According to PBEsol, ordered Sn0.25Si0.75 (space group No. 42) has a longest distance from Sn to its first shell of neighbours of 2.619 Å.
According to PBE, Na4AuCuP2 (space group No. 12) (+3% equibiaxial strain in (100)) has a hole mass (harmonic mean over directions) of 0.485 m_e, an energy relative to the unstrained cell of 5.750 meV/atom and a mean in-plane stress, positive in tension of 1.446 GPa.
At the GLLB-SC level, Cd5PbS6 (space group No. 8) (remark: doubtful) shows a hole mass (harmonic mean over directions) of 1.685 m_e.
At the PBE level, LuFe2O4 (space group No. 12) (under biaxial strain of +2% in the (001) plane, other dimensions fixed) shows a mean distance to the nearest neighbour of 2.026 Å, a shortest distance from Fe to its first shell of neighbours of 1.981 Å and a longest distance from Fe to its first shell of neighbours of 2.191 Å.
At the r²SCAN level, Pb3Sn3STe5 (space group No. 47) (+0.75% axial strain in the [001] direction) shows a volume of 32.5 Å³ per atom.
At the PBE+D3(BJ) level, WPF (space group P-6m2) (at 1 GPa) shows a density of states within about 0.2 eV of the Fermi level of 0.880 states/eV per atom.
According to r2SCAN+rVV10, PdPt2Co3O6 (space group C2/m) (at 16 GPa) has a density of states within about 0.4 eV of the Fermi level of 0.177 states/eV per atom.
At the r²SCAN level, ordered Ge0.625Sn0.375 (space group No. 6) shows an energy of formation of 0.06 eV per atom.
According to PBE, WNb2VO8 (space group Pmmm) has a volume of 11.5 Å³ per atom.
According to SevenNet-l3i5 (machine-learned potential), Fe2PtNi (space group No. 47) (remark: doubtful: it relaxed to a cell whose proportions differ from the given one's by over 8%; without LO-TO splitting) has a top optical phonon of 281 cm⁻¹.
At the PET-MAD-S 1.6 (machine-learned potential) level, RuNiAl2 (space group No. 225) shows a longitudinal speed of sound in a polycrystal of 6.837 km/s, a transverse speed of sound in a polycrystal of 3.941 km/s and an elastic Debye temperature of 561.9 K.
According to PET-OMat-S (machine-learned potential), SnSi2Ge3 (space group No. 119) (+1% equibiaxial strain in (001)) (remark: without LO-TO splitting) has a top optical phonon of 364 cm⁻¹.
According to revPBE+D3, antifluorite lithium telluride ([001] axis strained by -4.5%, remaining dimensions unchanged) has an energy relative to the unstrained cell of 6.863 meV/atom and a uniaxial stress, positive in tension of -2.225 GPa.
According to PBE+D3(BJ), VPt2Se4Te2 (space group No. 164) (under biaxial strain of +2% in the (0001) plane, other dimensions fixed) has a net moment of 0.16 μB per atom.
At the MACE-MPA-0 (machine-learned potential) level, low-temperature 4H-strontium manganite (remark: not the ground state) shows a volume of 12.3 Å³ per atom. When SrMnO3 (P63/mmc) is measured, the volume is 11.64 Å³/atom (diffraction).
At the PBE level, Pb2SnTiO6 (space group P4mm) shows an elastic constant C44 of 17.31 GPa, a Poisson's ratio (Hill average) of 0.315, a longitudinal speed of sound in a polycrystal of 3.800 km/s, a transverse speed of sound in a polycrystal of 1.973 km/s, an elastic Debye temperature of 268.2 K and a hole mass (harmonic mean over directions) of 0.705 m_e.
At the PBE level, Sr2Zr2O3Te3 (space group No. 47) shows a volume of 25.2 Å³ per atom.
According to PBE, BiAl3O6 (space group No. 146) has an energy of formation of -2.39 eV per atom.
At the PBEsol level, ordered Mo0.5W0.5O3 (space group No. 38) (+1.6% equibiaxial strain in (001)) shows a volume of 14.2 Å³ per atom.
At the PBEsol level, Zr2FeAu3 (space group No. 166) (remark: doubtful) shows a volume of 17.2 Å³ per atom.
According to PET-OMAD-S (machine-learned potential), NaAlTe2 (space group No. 140) (-1% equibiaxial strain in (001)) has an energy relative to the unstrained cell of 0.591 meV/atom and a mean in-plane stress, positive in tension of -0.360 GPa.
At the PBEsol level, InAlO3 (space group No. 155) (under biaxial strain of +2% in the (10-10) plane, other dimensions fixed) shows a calculated smallest direct gap of 2.497 eV.
According to PBE+U, LiFe2BiO4 (space group P4/nmm) has a volume of 14.0 Å³ per atom.
At the SevenNet-0 (machine-learned potential) level, PdSi (space group P213) shows a volume of 14.4 Å³ per atom. In experiments on PdSi (Pnma), the volume is 14.51 Å³/atom (diffraction).